First-principles data

zinc germanium dinitride (112̄0) (R3m), slab thickness = 4.8 Å | DFT (LDA) | computed band gap E_g: 0.49 eV [expt.: bulk ZnGeN2 (beta-NaFeO2-type orthorhombic, Pna21): band gap 3.4 eV (powder, UV-vis diffuse reflectance)]